Calculated properties

Formula  Space group  System  experiment  Theory  Result
orthorhombic SbSe$_2$  Cmc2$_1$  -  -  r²SCAN+rVV10  mean atomic volume 27 A^3/atom
sinoite (disilicon dinitride oxide)  -  -  -  Boltzmann equation in the hybrid HSE06  off-diagonal share of the lattice thermal conductivity at 300 K in an HSE06 BTE calculation 0.25 %; lattice thermal conductivity anisotropy ratio κ$_{max}$/κ$_{min}$ at 300 K (BTE, HSE06) 1.29; lattice thermal conductivity along the least conductive direction at 300 K (BTE, HSE06) 76.67 W/(m K); HSE06 average phonon linewidth-to-frequency ratio at 300 K 0.4 %; directionally averaged HSE06 κ$_L$ at 300 K 91.41 W/(m K)
triclinic WAs$_{14}$O$_{24}$  P1  -  -  HSE06 hybrid DFT  computed minimum vertical gap between the valence and conduction bands 4.86 eV; density 3.54 g/cc; ΔE vs. competing phases 87 meV atom⁻¹
monoclinic Ba$_3$BiRuIrO$_9$  Cc  -  -  r2SCAN meta-GGA  mean atomic volume 15 A^3/atom
Mg6RhAg5  Immm  -  -  r2SCAN meta-GGA  E$_f$ -0.3 eV atom⁻¹
(0 1 2) monoclinic Zr$_2$NiSi surface  P2$_1$/m  treated as non-magnetic  -  r2SCAN meta-GGA  surface formation energy 1.7 J/m2
tetragonal Mg$_5$SeS$_4$  I4/mmm  -  -  phonons at Γ and the response to a field (r²SCAN+rVV10)  ε$_s$ (AMSET input) 15.1; polar phonon effective energy ħω_eff 47 meV
trigonal Mg$_2$TiN$_2$  P$\bar{3}$m1  -  -  r²SCAN+rVV10  E$_f$ -1.2 eV atom⁻¹
RhAs  Pnma  -  -  r²SCAN with spin-orbit coupling  E$_{inv}$ (r2SCAN, negative for inverted bands) -0.57 eV
rhombohedral ZnAlAsS  R3m  -  -  G0W0 with spin-orbit coupling  computed electronic band gap 2.6 eV
(2 2 1) cubic Ti$_6$InBi surface  Pm$\bar{3}$  -  -  r2SCAN meta-GGA  surface formation energy 1.7 J/m2
(1 0 0) A15 Nb$_3$Bi surface  -  -  -  r2SCAN meta-GGA  workfunction 3.8 eV
rhombohedral Cu$_3$Mg$_2$SbO$_6$  R$\bar{3}$c  -  -  HSE06 hybrid DFT  computed electronic band gap 2.5 eV
orthorhombic Be$_2$PN$_3$  Cmc2$_1$  -  -  r²SCAN, of the electrons alone, at long wavelengths  birefringence magnitude 0.050; index of refraction (n) 2.084
NaCl-type strontium oxide  -  -  -  r²SCAN+rVV10  r2SCAN-BTE phonon thermal conductivity at 300 K, maximised over all directions 15.69 W/(m K)
monoclinic CaMg$_3$Si$_4$O$_{12}$  C2  -  -  r2SCAN meta-GGA  magnetic moment 0.0 μB per atom
triclinic Y$_3$CuO$_6$  P$\bar{1}$  element: O, hole: whole  -  r2SCAN meta-GGA  offset of the first spectral maximum above the first inflection 0.4 eV
orthorhombic Ca$_3$In$_2$O$_6$  Pmc2$_1$  -  -  r²SCAN+U  E$_f$ -2.7 eV atom⁻¹
orthorhombic barium bromate  Fdd2  -  -  r²SCANh, of the electrons alone, at long wavelengths  birefringence magnitude 0.054; index of refraction (n) 1.642
monoclinic sodium tetrachloroindate  C2/m  -  -  r²SCAN+rVV10  magnetic moment 0.0 μB per atom
orthorhombic RbSeO$_2$F  Pnma  -  -  PBE0  computed electronic band gap 6.0 eV
Ca8PbBi5  I-4  -  -  r²SCAN+rVV10  K$_0$ 36 GPa
rhombohedral TlZnGaO$_4$  R3m  -  -  evGW0 from r²SCAN  E$_g$^dir (evGW₀) 2.34 eV
monoclinic calcium pyroniobate  C2/m  -  -  r2SCAN meta-GGA  shear modulus μ 30 GPa; Young's modulus (Y) 82 GPa
HfSnTe4  #36  -  -  r²SCAN+rVV10  lattice thermal conductivity along the a axis at 300 K from the Boltzmann transport equation with r2SCAN 4.58 W/(m K); κ$_{lat}$,b (300 K, BTE, r2SCAN) 0.73 W/(m K); c-axis κ$_{lat}$ at 300 K from first-principles Boltzmann transport (r²SCAN) 1.59 W/(m K); Λ$_{50}$ at 300 K (phonon BTE, r2SCAN) 37.1 nm; Tr(κ$_L$)/3 of the isotopically pure material at 300 K (BTE, r2SCAN functional) 2.32 W/(m K); r2SCAN BTE 4ph share of heat-carrying phonon scattering at T = 300 K 4.8 %
(1 3 0) monoclinic Ce$_3$GeTe$_2$ surface  C2/m  -  -  r2SCAN meta-GGA  workfunction 3.3 eV
hexagonal CeOBr$_2$  P6$_3$/mmc  -  -  AMSET without the carriers' screening of phonons (r²SCAN's bands fitted to HSE06's, with spin-orbit coupling)  AMSET electron drift mobility at T = 600 K 0.0 cm²/Vs; peak n-type thermoelectric power factor S²σ at 600 K from AMSET 0.5 μW/(cm K²); n-type Seebeck coefficient S (10¹⁹ cm⁻³, 600 K, AMSET) -721 μV K⁻¹; maximum n-type thermoelectric figure of merit at 600 K for an assumed κ$_L$ 0.03; AMSET electron mobility along the second-best axis at 600 K 0.0 cm²/Vs; inverse electron lifetime due to polar phonons in the impurity-free crystal at 600 K 730.6 per ps
Sr2In2O5  Pbcm  -  Sr2In2O5 (Ima2): volume 15.46 Å³/atom (diffraction)  HSE06 hybrid DFT  mean atomic volume 16 A^3/atom
kagome iron germanide  -  -  -  r2SCAN meta-GGA  E$_f$ 0.0 eV atom⁻¹
rhombohedral Cd$_4$ZnS$_5$  R3m  -  -  G0W0 from r²SCAN (with r²SCAN's spin-orbit coupling added)  computed spin-orbit-corrected G0W0 minimum direct gap 2.45 eV; computed energy of the minimum direct gap above E$_g$ in G₀W₀ with SO coupling 0.00 eV
cubic Ca$_6$ZrO$_8$  Fm$\bar{3}$m  -  -  HSE06 hybrid DFT  mean atomic volume 15 A^3/atom
tetragonal HfZr$_2$Sb$_4$  I$\bar{4}$2d  -  -  Meep, on r²SCAN+rVV10  WGP ER (λ = 193 nm) 18.6 dB; TM transmittance of the wire-grid polarizer at 193 nm 31 %